First-principles data

[PBEsol+D3(BJ)] alpha-quartz SiO2 (P3221, #154), (0001)-plane biaxial strain: -3%: average volume per atom = 11.7 Å³ per atom; vs observed: unstrained SiO2 (P3221): volume = 12.56 Å³/atom (diffraction)
[PBEsol] Ti3Ta3C4Si2 (P3m1, #156), (10-10)-plane biaxial strain: +3%: average volume per atom = 12.6 Å³ per atom